Calculated properties

crystal, symmetry, system, method, remark, result, experiment
Li2BeSnS4, I-4, with the lattice vectors of Li2BeSnSe4, DFT-HSE06, -, computed band-gap energy 3.39 eV, -
TaZr3CN3, P4mm, -, DFT (LDA), -, electronic DOS in a window of about ±0.2 eV centered on the Fermi energy 0.332 states/eV per atom, -
BaMnSO, P21/m, -, PBEsol+DMFT, -, largest long-lived d-shell local moment in the paramagnetic state 4.675 μ_B; highest instantaneous on-site magnetic moment of the d electrons 4.709 μ_B, -
BaLuO6Br, P312, at 6 GPa, DFT-r2SCAN, without LO-TO splitting, highest Γ-point phonon frequency 668 cm-1, -
CdZn4Se4Te, R3m, -, DFT-PBEsol, -, bulk modulus 57 GPa, -
BaSrLaRuO6, R3, -, DFT-HSE06, not the ground state, ΔEf -2.44 eV per atom, -
MgZn3S4, P-4m2, -, HLE17, -, computed band-gap energy 3.54 eV, "Zn0.75Mg0.25S (alloy, P63mc): band gap = 3.95 eV (film, 300 K, optical transmission)"
TiFeCoSi, F-43m, -, BEEF-vdW, -, electronic DOS in a window of about ±0.2 eV centered on the Fermi energy 0.495 states/eV per atom; mean Fermi speed 2.239 10⁵ m/s; spin polarization ratio near the Fermi energy 99.63 %; maximum local spin moment 0.632 μ_B, -
YZn2Ge, P4/mmm, -, AM05, -, electronic DOS in a window of about ±0.2 eV centered on the Fermi energy 0.286 states/eV per atom; mean Fermi speed 8.930 10⁵ m/s, -
Zr8AgAuIn2, C2/m, +3% (001) biaxial strain, optB88-vdW, -, electronic DOS in a window of about ±0.4 eV centered on the Fermi energy 1.039 states/eV per atom, -
MgHg2Zn2S5, I-4m2, -, DFT-HSE06, -, V/N 22.8 Å³ per atom, -
In3BN2As2, Cm, on the lattice of Ga3BN2As2, DFT-PBEsol, -, lowest Γ-point phonon frequency excluding acoustic modes (imaginary reported as negative) -96.35 cm-1, -